Calculated properties

* monoclinic BrSe2 [C2/m], cell parameters taken from Se2Cl: r²SCAN+D3(BJ) (remark: without LO-TO splitting) maximum zone-center phonon frequency (no LO-TO splitting) 269 cm-1
* hexagonal Cu3Sc [P6_3/mmc]: hybrid DFT (HSE06) formation energy -0.2 eV per atom
* CrB-type YGe [Cmcm], +1.6% biaxial strain in the (001) plane: PET-OMAD-S (machine-learned potential) V/N 22 Å³ per atom
* orthorhombic AgLi3 [Cmmm]: r²SCAN+D3(BJ) V/N 16 Å³ per atom
* trigonal CGe3Si8 [P3m1]: DFT-PBEsol DOS within ~0.4 eV of EF 0.090 states/eV per atom, Voigt–Reuss–Hill shear modulus 56.41 GPa, Hill-averaged Young's modulus 140.6 GPa, elastic modulus C11 163.6 GPa, elastic modulus C12 58.91 GPa, elastic modulus C13 45.01 GPa
* tetragonal Al2CuPt3 [P4/mmm]: DFT-PBEsol ρλ product along [001] 26.50 10⁻¹⁶ Ω m²
* monoclinic CdMgS2Te2Zn2 [P2]: hybrid DFT (HSE06) (remark: doubtful: it includes the strain energy of another functional's geometry) mixing energy relative to MgCdZn2S4 and MgCdZn2Te4 in the P-42m structure 53.11 meV per atom
* trigonal BPdTi [P-3m1]: RPA@r²SCAN formation energy -0.7 eV per atom
* Ga8P7As [P3m1]: GFN1-xTB (tight binding) V/N 23 Å³ per atom
* orthorhombic InN3Sc2 [Pmmm]: DFT-PBEsol lattice constant a 3.209 Å, unit-cell edge length b 4.555 Å, lattice parameter c 9.589 Å, crystallographic density Dx 5.846 g/cm³, mean nearest-neighbour (NN) spacing 2.251 Å
* wurtzite BP: PET-OMAD-S (machine-learned potential) formation energy -0.4 eV per atom [expt.: BP (cubic, F-43m): formation enthalpy = -0.598 eV/atom (298 K)]
* monoclinic C2HgN2Te2 [P2_1/c]: PET-MAD-S 1.6+D3(BJ) (machine-learned potential) (remark: doubtful: it relaxed to a cell whose proportions differ from the given one's by over 8%) softest optical mode frequency at q = 0 (negative if unstable) 22.04 cm-1
* orthorhombic CVZr [Cmmm]: PET-MAD-S 1.6 (machine-learned potential) Voigt–Reuss–Hill shear modulus 87.86 GPa, Hill-averaged Young's modulus 227.6 GPa, νH 0.295, isotropic aggregate VP 7.032 km/s, S-wave velocity of the polycrystalline material 3.789 km/s, θD from the mean sound velocity 523.2 K
* hexagonal BiCuSn [P6_3mc]: PET-MAD-S 1.6 (machine-learned potential) (remark: without LO-TO splitting) maximum zone-center phonon frequency (no LO-TO splitting) 170 cm-1
* CaTlSeCl [R3m]: hybrid DFT (HSE06) computed minimum direct energy gap 3.437 eV
* rhombohedral CaS4SeZn4 [R3m]: DFT (r2SCAN) formation energy -1.1 eV per atom
* orthorhombic BGa2In2N5 [Imm2]: DFT-PBEsol electron effective mass m* 0.12 mₑ
* B2NP [P-4m2]: PET-OMAD-S (machine-learned potential) Voigt–Reuss–Hill shear modulus 187.8 GPa, Hill-averaged Young's modulus 440.1 GPa, elastic modulus C11 438.7 GPa, elastic modulus C12 61.16 GPa, elastic modulus C13 134.3 GPa, elastic modulus C33 491.1 GPa
* ScW [P4/nmm], on the lattice of TiW: DFT (r2SCAN) basal-plane ρλ 8.894 10⁻¹⁶ Ω m², ρλ product along [001] 16.95 10⁻¹⁶ Ω m²
* rhombohedral N2S6V [R3], (0001)-plane biaxial strain: +0.75%: r²SCAN+D3(BJ) lattice constant a 5.560 Å, lattice parameter c 17.59 Å, crystallographic density Dx 2.871 g/cm³, mean nearest-neighbour (NN) spacing 1.768 Å, d_min(V–first shell) 2.312 Å, maximum distance from V to its first-shell neighbors 2.319 Å
* monoclinic SSe2Sn2 [Pm]: rVV10 DOS within ~0.4 eV of EF 0.465 states/eV per atom, highest Gamma-point phonon wavenumber of the calculated cell 231.6 cm-1, mixing energy relative to Sn2Se3 and Sn2S3 in the R-3m structure 3.823 meV per atom
* tetragonal As2CsMg2Rb [P4mm]: DFT (r2SCAN) crystallographic density Dx 3.843 g/cm³, mean nearest-neighbour (NN) spacing 3.019 Å, lattice constant a 4.617 Å, lattice parameter c 8.448 Å, average As-site bond length (4 nearest neighbors) 2.723 Å
* hexagonal ZnZr3 [P-6m2]: hybrid DFT (HSE06) DOS within ~0.2 eV of EF 0.747 states/eV per atom, ⟨vF⟩ 3.544 10⁵ m/s, elastic modulus C11 110.3 GPa, elastic modulus C12 68.00 GPa, elastic modulus C13 64.29 GPa, elastic modulus C33 149.1 GPa
* trigonal Br6K2Th [P-31m], uniaxial strain ε = +1% along [11-20]: HSE06+D3(BJ) computed minimum direct energy gap 5.583 eV, elastic strain energy 0.141 meV per atom, uniaxial stress (tension positive) 0.121 GPa
* orthorhombic CaSSe [Cmcm]: DFT (LDA) DOS within ~0.2 eV of EF 0.147 states/eV per atom
* trigonal Pt2SSe2Te [P3m1]: r²SCAN+rVV10 V/N 21 Å³ per atom
* c-In2O3, +2.4% (001) biaxial strain, out-of-plane dimension fixed: HSE12s computed minimum direct energy gap 2.593 eV [expt.: unstrained In2O3 (cubic bixbyite, Ia-3): band gap = 2.7 eV (single crystal, photoemission)]
* monoclinic As2Bi6La3Sb [C2/m], (010)-plane biaxial strain: -0.5%: PET-OMat-S (machine-learned potential) (remark: doubtful: it relaxed to a cell whose proportions differ from the given one's by over 8%) softest optical mode frequency at q = 0 (negative if unstable) 17.22 cm-1
* Cd2Hg3STe4 [Cm], -2.4% uniaxial strain along [010]: DFT (r2SCAN) lattice constant a 23.69 Å, unit-cell edge length b 4.450 Å, lattice parameter c 6.513 Å, crystallographic density Dx 6.886 g/cm³, mean nearest-neighbour (NN) spacing 2.717 Å, d_min(Cd–first shell) 2.545 Å
* Sr2SiO4 [I4/mmm]: RS-DDH computed minimum direct energy gap 7.080 eV
* hexagonal AlNbNi2 [P6_3/mmc]: hybrid DFT (HSE06) computed band-gap energy 0.0 eV [expt.: AlNbNi2 (Fm-3m): band gap = 0 eV (a metal, no gap)]
* SrAlGa4 [P6/mmm], on the lattice of SrMgGa4: DFT (r2SCAN) ρλ product along [001] 25.87 10⁻¹⁶ Ω m²